SiCl4 (space group I-43m) (at 1 GPa) was studied in MACE-MPA-0+D3(BJ) (machine-learned potential), where its atomic volume equals 30.9 Å^3/atom.
Within PBEsol, Cr₃V₃Ge₂ (space group R32, #155) is found to have an atomic volume of 12.2 Å^3/atom.
HfBa₂GeO₆ (space group P4/mmm, #123) was studied in LDA, where its atomic volume equals 12.8 Å^3/atom.
Ti2Nb2Cr6CoNi (space group P2/m) was studied in HSE06, where its atomic volume equals 12.9 Å^3/atom.
Within HSE06, NaTlZn2P2 (space group P-3m1) is found to have an atomic volume of 22.3 Å^3/atom.
Li4Sr4As3P (space group Pm) (at 1 GPa) was studied in HSE06, where its atomic volume equals 22.2 Å^3/atom.
Within r²SCAN, NaCu2LaP2 (space group P-3m1) is found to have an atomic volume of 19.0 Å^3/atom.
Within SevenNet-0 (machine-learned potential), Cu2MnGeS4 (space group I-42m) is found to have an atomic volume of 19.3 Å^3/atom.
AlGa₃TeSe₃ (space group P3m1, #156) (+1% biaxial strain in the (0001) plane) was studied in HSE06+D3, where its atomic volume equals 27.0 Å^3/atom.
Mo₃TiSe₂Te₆ (space group P3m1, #156) was studied in rev-vdW-DF2, where its atomic volume equals 24.7 Å^3/atom.
La₂CaGeO₆ (space group R-3, #148) was studied in r²SCAN, where its atomic volume equals 13.2 Å^3/atom.
ZnPd₂RuSc₄ (space group R-3m, #166) was studied in PBEsol, where its atomic volume equals 17.2 Å^3/atom.
Within PET-OMat-S (machine-learned potential), Co₄Fe₃Si (space group P4/mmm, #123) is found to have an atomic volume of 11.3 Å^3/atom.
Within SevenNet-l3i5 (machine-learned potential), Pb2ZrSnO6 (space group Pm) is found to have an atomic volume of 14.8 Å^3/atom.
Within rev-vdW-DF2, Ti₃Te₄ (space group R-3m, #166) is found to have an atomic volume of 24.9 Å^3/atom.
Within LDA, Sn₃In₂Cu₃ (space group R-3m, #166) is found to have an atomic volume of 19.5 Å^3/atom.
Mg₂TeCl₂ (space group P-3m1, #164) was studied in r²SCAN+rVV10, where its atomic volume equals 24.0 Å^3/atom.
Within LC-ωPBE, SnTi₂Ba₂O₈ (space group C2/m, #12) is found to have an atomic volume of 14.9 Å^3/atom.
Within MACE-MPA-0 (machine-learned potential), SrBa₃Ge₂O₈ (space group Amm2, #38) is found to have an atomic volume of 15.0 Å^3/atom.
Within MACE-MPA-0 (machine-learned potential), Hf2TiCrN4 (space group Imma) (Imma order with 62% unlike pairs) is found to have an atomic volume of 10.5 Å^3/atom.
Al₄PtCoRh₂ (space group R-3m, #166) (+2% biaxial strain in the (0001) plane) was studied in HSE06 (remark: doubtful), where its atomic volume equals 13.6 Å^3/atom.
Within HSE06, AgCaAs₂ (space group P4/nmm, #129) (remark: doubtful: it relaxed to a cell whose proportions differ from the given one's by over 8%) is found to have an atomic volume of 21.9 Å^3/atom.
W₂NbSe₂Te₄ (space group P3m1, #156) was studied in rVV10, where its atomic volume equals 25.9 Å^3/atom.
Ni₂TiHfSi₂ (space group Amm2, #38) (+3% biaxial strain in the (001) plane) was studied in r²SCAN, where its atomic volume equals 14.8 Å^3/atom.
Within HSE06, LaCuF4 (space group P4/mmm) is found to have an atomic volume of 14.9 Å^3/atom.
Within HSE06, GaAlIn₃P₂As₃ (space group Pm, #6) (-2.4% uniaxial strain along [001]) is found to have an atomic volume of 24.7 Å^3/atom.
Within PBEsol, dhcp Co (space group P63/mmc) is found to have an atomic volume of 10.4 Å^3/atom. In experiments on Co (Fm-3m), the volume is 11.13 Å³/atom (291 K, diffraction).
Within PBEsol, Al₃As₂Sb (space group Immm, #71) is found to have an atomic volume of 19.7 Å^3/atom.
CsCl-type CoSi (space group Pm-3m) (-3% biaxial strain in the (001) plane) was studied in r²SCAN+rVV10, where its atomic volume equals 10.3 Å^3/atom.
CdHg₃S₄ (space group Amm2, #38) was studied in PBEsol, where its atomic volume equals 25.3 Å^3/atom.
Within PET-OMAD-S (machine-learned potential), Ge₇STe₆ (space group R-3m, #166) is found to have an atomic volume of 24.6 Å^3/atom.
Within LAK, Al₃Hf₄ (space group P6/mmm, #191) (+4.5% biaxial strain in the (0001) plane) is found to have an atomic volume of 20.9 Å^3/atom.